| Formula | Space group | System | Method | Remark | Result | expt. |
|---|---|---|---|---|---|---|
| HfZrCN | Cm | - | r2SCAN | - | mean density of states in a window of roughly ±0.2 eV centred on E<sub>F</sub> 0.224 states/eV per atom | - |
| Sn<sub>2</sub>Cu<sub>3</sub>Ag<sub>2</sub>Pd | Pm | -1.6% [100] uniaxial strain | LDA | - | mean density of states in a window of roughly ±0.2 eV centred on E<sub>F</sub> 0.300 states/eV per atom; σ (uniaxial, tension positive) -1.544 GPa | - |
| AlAg | P3m1 | at the lattice parameters of CoAl | r2SCAN | - | mean density of states in a window of roughly ±0.2 eV centred on E<sub>F</sub> 0.215 states/eV per atom; mean carrier speed at the Fermi energy 7.606 10⁵ m/s | - |
| Al<sub>3</sub>Ga | C2/m | +3% biaxial strain parallel to (001) | revPBE | - | mean density of states in a window of roughly ±0.2 eV centred on E<sub>F</sub> 0.396 states/eV per atom; E<sub>strain</sub> 9.591 meV per atom; average in-plane stress (σ<sub>xx</sub> + σ<sub>yy</sub>)/2 (tensile > 0) 3.012 GPa | - |
| Ti<sub>2</sub>BaKO<sub>6</sub> | P4/mmm | under biaxial strain of +2.4% in the (001) plane, other dimensions fixed | WC | - | mean density of states in a window of roughly ±0.2 eV centred on E<sub>F</sub> 0.489 states/eV per atom | - |
| SnRu<sub>3</sub>YSi | P-6m2 | +3.6% biaxial strain parallel to (0001) | PBE | doubtful | mean density of states in a window of roughly ±0.2 eV centred on E<sub>F</sub> 1.085 states/eV per atom; E<sub>strain</sub> 28.71 meV per atom | - |
| Nb<sub>2</sub>PdS<sub>3</sub>Se<sub>3</sub> | Cm | +1.6% [010] uniaxial strain | vdW-DF2 | - | mean density of states in a window of roughly ±0.2 eV centred on E<sub>F</sub> 0.180 states/eV per atom; E<sub>strain</sub> 2.333 meV per atom; σ (uniaxial, tension positive) 1.870 GPa | - |
| Hg2MoO4 | I4/mmm | on the lattice of Hg2CrO4 | PBE | - | mean density of states in a window of roughly ±0.2 eV centred on E<sub>F</sub> 0.331 states/eV per atom | - |
| SnGeTe<sub>2</sub> | Pmn2<sub>1</sub> | -1.5% biaxial strain parallel to (010) | PBE | doubtful | mean density of states in a window of roughly ±0.2 eV centred on E<sub>F</sub> 0.040 states/eV per atom | - |
| Ni | I4/mmm | - | AM05 | - | mean density of states in a window of roughly ±0.2 eV centred on E<sub>F</sub> 1.450 states/eV per atom; mean carrier speed at the Fermi energy 3.105 10⁵ m/s; spin polarization near the Fermi level -70.93 %; maximum spin magnetic moment on a single atom 0.637 Bohr magnetons | Ni (Fm-3m): ordered moment 0.62 μB (for Ni, neutron scattering) |
| Co<sub>2</sub>Fe<sub>2</sub>Mn | Fmmm | under biaxial strain of -3% in the (001) plane, other dimensions fixed | PBEsol | - | mean density of states in a window of roughly ±0.2 eV centred on E<sub>F</sub> 1.344 states/eV per atom; spin polarization near the Fermi level -18.46 %; maximum spin magnetic moment on a single atom 2.198 Bohr magnetons | - |
| NbWTe4 | P-6m2, hexagonal | +1% biaxial strain in the (0001) plane | PBEsol | - | mean density of states in a window of roughly ±0.2 eV centred on E<sub>F</sub> 0.558 states/eV per atom | - |
| hexagonal WC | P-6m2 | - | PBEsol | - | mean density of states in a window of roughly ±0.2 eV centred on E<sub>F</sub> 0.145 states/eV per atom; G<sub>VRH</sub> 296.8 GPa; Hill-averaged Young's modulus 717.4 GPa; second-order elastic constant C<sub>11</sub> 738.6 GPa; second-order elastic constant C<sub>12</sub> 243.3 GPa; second-order elastic constant C<sub>13</sub> 189.6 GPa | shear modulus 262 GPa (298 K), Young's modulus 710 GPa, C11 720 GPa (single crystal, ultrasonic pulse-echo), C12 254 GPa (single crystal, ultrasonic pulse-echo), C13 267 GPa (single crystal) |
| Cu<sub>2</sub>Si | P6<sub>3</sub>/mmc | at p = 6 GPa | LDA | - | mean density of states in a window of roughly ±0.2 eV centred on E<sub>F</sub> 0.267 states/eV per atom | - |
| TaCuRbN<sub>2</sub> | P-4m2 | - | WC | - | mean density of states in a window of roughly ±0.2 eV centred on E<sub>F</sub> 0.610 states/eV per atom | - |
| Hg | P6/mmm | -0.8% uniaxial strain along [0001] | PBE | doubtful | mean density of states in a window of roughly ±0.2 eV centred on E<sub>F</sub> 0.146 states/eV per atom | - |